With r2SCAN+SOC, we obtain for Cu₂Sb (P4/nmm, No. 129) a cell volume per atom of 16.2 Å3/atom. As measured, it has a volume of 16.28 Å³/atom (diffraction).

Calculations on ZrIrAl (P63/mmc) with r2SCAN+rVV10 yield a cell volume per atom of 17.2 Å3/atom.

Calculations on Zr₂CoNi (P2₁/m, No. 11) with EAM (force field) (remark: doubtful: it relaxed to a cell whose proportions differ from the given one's by over 8%) yield a cell volume per atom of 16.0 Å3/atom.

With DFT (r2SCAN), we obtain for LiCu₂Ni (P4/mmm, No. 123) a cell volume per atom of 11.1 Å3/atom.